First-principles data

FeNi2O6Sb (space group No. 146) / LDA / average DOS within approximately ±0.2 eV of the Fermi level 0.512 states/eV per atom / spin polarisation near the Fermi level -87.56 % / highest spin moment of any atom 1.438 Bohr magnetons
ordered AgMnAs0.5Sb0.5 (space group No. 99) / PBEsol / magnetic moment 0.03 μB per atom
CO4Si (space group No. 216) / PBEsol (remark: without LO-TO splitting) / highest-frequency Γ mode without LO–TO splitting 1304 1/cm
ordered Sn0.5Ge0.25Si0.25O2 (space group No. 65), -1.5% equibiaxial strain in (010), other strain components zero / PBE0@PBE / calculated band-gap energy 4.49 eV
Ge2PdRu5Si (space group No. 38), at 3 GPa / PET-OMat-S (machine-learned potential) / cell volume per atom 14.2 Å3/atom
NbO5Ta (space group No. 10), biaxial ε∥ = -2.4%, (001) plane / optB88-vdW (remark: doubtful) / average electron effective mass 0.75 m_0
Ca2NiWO6 (space group I4/m), on the lattice of Sr2NiWO6 / r2SCAN / highest spin moment of any atom 1.692 Bohr magnetons; vs observed: unstrained Ca2NiWO6 (P21/c): ordered moment = 1.94 μB (for Ni, 10 K, neutron powder diffraction)
thallium lead triiodide (TlPbI3) (space group No. 221), at 4 GPa / HSE06 / calculated band-gap energy 1.31 eV; vs observed: TlPbI3 (Cmcm) at ambient pressure: band gap = 2.25 eV (single crystal)
Br2Cu2S (space group No. 47) / LDA / enthalpy of formation -0.38 eV per atom
CoPt2Ni3 (space group Cm) / PBEsol / magnetic moment 0.75 μB per atom
AlAsPTl (space group No. 156) / LDA / B0 67 GPa
1T-RhTe2 (space group P-3m1) / PBEsol / average DOS within approximately ±0.2 eV of the Fermi level 0.531 states/eV per atom / average Fermi velocity 6.496 10⁵ m/s
ordered Ge0.375Si0.625 (space group No. 160) / PBE / cell volume per atom 21.6 Å3/atom
Cd6SSe4Te (space group No. 156) / PBEsol / density 5.556 g/cm³ / mean nearest-neighbor separation 2.625 Å / cell parameter a 4.324 Å / lattice parameter c 21.23 Å / average distance from the Cd site to its 4 nearest neighbors 2.652 Å
cubic potassium niobium oxide / HSE06@PBE / calculated band-gap energy 3.38 eV
4H-germanium, biaxial ε∥ = +0.75%, (0001) plane / LDA / lowest ω_opt(Γ) (< 0 if imaginary) 49.94 1/cm